| formula | space group | system | theory | remark | result | measured |
|---|---|---|---|---|---|---|
| W3O5S4 | Amm2, #38 | - | rev-vdW-DF2 | - | V/N 20.9 Å^3/atom | - |
| PtCu | P63/mmc | on the lattice of CoCu | GGA-PBEsol | - | nearest-neighbor distance averaged over all atoms 2.455 angstrom; average of the 12 shortest interatomic distances from the Pt site 2.485 angstrom | - |
| Sn3SiC2 | P3m1 | +1.2% biaxial strain in the (0001) plane | r2SCAN+rVV10 | - | V/N 19.2 Å^3/atom | - |
| SnP2S6 | - | two-dimensional (2D) nanosheet, +4% biaxial strain in its plane | GGA-PBE | - | nearest-neighbor distance averaged over all atoms 2.125 angstrom; distance between the outermost atomic planes 3.396 angstrom; d_min(Sn–first shell) 2.650 angstrom; maximum distance from Sn to its first-shell neighbors 2.650 angstrom | - |
| HfNb4C2N3 | R-3m, #166 | - | PET-MAD-S 1.6 (machine-learned potential) | - | ΔH_f -1.06 eV/atom | - |
| cassiterite (SnO2) | - | +0.75% uniaxial strain along [001] | revPBE | - | strain-induced change in total energy 0.566 meV/atom; uniaxial stress (+ tensile, − compressive) 1.824 GPa | - |
| LaZnSbS | P4/nmm, #129 | - | GGA-PBE | - | V/N 25.7 Å^3/atom | - |
| Al2TeSe | R3m | - | PBE+D3(BJ) | doubtful | lattice constant c 24.95 angstrom | - |
| HfZr4O10 | I4/m | +1.5% biaxial strain in the (100) plane, other dimensions held | GGA-PBE | - | theoretical band gap 3.14 eV | - |
| InAlCO | P63mc | - | GGA-PBEsol | doubtful: the gap is so narrow that the bands may be inverted | CBM effective mass 0.20 m₀ | - |
| AuCuSnBi | P3m1, #156 | - | WC | - | DOS within ~0.2 eV of E_F 0.436 states/eV per atom | - |
| α-NaH2N | Fddd | +4.5% uniaxial strain along [001] | GGA-PBEsol | - | a 7.807 angstrom; b-axis lattice constant 8.870 angstrom; lattice constant c 10.59 angstrom; crystallographic density D_x 1.413 g/cc; nearest-neighbor distance averaged over all atoms 1.382 angstrom; d_min(N–first shell) 1.035 angstrom | NaH2N (Fddd): a = 8.949, b = 10.456, c = 8.061 Å (on the paper's own axes); unstrained NaH2N (Fddd): density 1.39 g/cm³ (298 K) |
| ordered AgTa0.5Nb0.5O3 | R3, #146 | - | GGA-PBEsol | - | CBM effective mass 0.59 m₀ | - |
| AgBaLaTeO6 | F-43m, #216 | - | SevenNet-l3i5 (machine-learned potential) | - | lowest zone-center optical phonon frequency (negative if imaginary) -230.8 cm-1 | - |
| GeC | - | two-dimensional (2D) nanosheet, +1.6% uniaxial strain along a shortest lattice vector | revPBE+D3(BJ) | - | strain-induced change in total energy 4.854 meV/atom; uniaxial membrane stress (negative in compression) 2.153 N/m | - |
| ordered FeS0.5Se0.5 | P4/nmm, #129 | +1.5% biaxial strain in the (001) plane | rev-vdW-DF2 | doubtful | a 3.654 angstrom; lattice constant c 10.30 angstrom; crystallographic density D_x 5.378 g/cc; nearest-neighbor distance averaged over all atoms 2.239 angstrom; d_min(S–first shell) 2.178 angstrom; maximum distance from S to its first-shell neighbors 2.178 angstrom | - |
| Ru9Rh | P-6m2 | - | GFN1-xTB (tight binding) | - | V/N 14.1 Å^3/atom | - |
| Al5InP6 | P31m, #157 | - | PET-OMAD-S (machine-learned potential) | - | lowest zone-center optical phonon frequency (negative if imaginary) 78.96 cm-1 | - |
| K2ZrWO6 | P4/mmm | - | GGA-PBE | doubtful: it includes the strain energy of another functional's geometry | ΔH_f -2.47 eV/atom | - |
| BiSbSe3 | - | two-dimensional (2D) nanosheet | GGA-PBE | - | E_vac − E_CBM 5.04 eV | - |
| Ba2ScTaO6 | P4/mmm, #123 | +1% uniaxial strain along [100] | GGA-PBEsol | - | V/N 13.9 Å^3/atom | - |
| ordered In0.2Sc0.6Al0.2N | Cm, #8 | - | PET-OMAD-S (machine-learned potential) | without LO-TO splitting | highest Γ-point phonon frequency 645 cm-1 | - |
| NaMgAs | P4/nmm, #129 | - | PET-OMat-S (machine-learned potential) | - | elastic stiffness constant C44 15.23 GPa; Hill-averaged Poisson ratio 0.253; longitudinal wave speed c_L in a polycrystal 4.484 km/s; polycrystalline shear wave velocity 2.579 km/s; θ_D from elastic constants 298.1 K | - |
| 3C-Ag | - | at 7.5 GPa | GGA-PBE | - | DOS within ~0.2 eV of E_F 0.261 states/eV per atom; Fermi velocity averaged over the Fermi surface 14.26 10⁵ m/s; unscreened plasma energy averaged over polarisation directions 9.257 eV; direction-averaged ρλ 8.315 10⁻¹⁶ Ω m² | Ag (Fm-3m) at ambient pressure: plasma energy 9.1 eV (Drude, interband term separate) |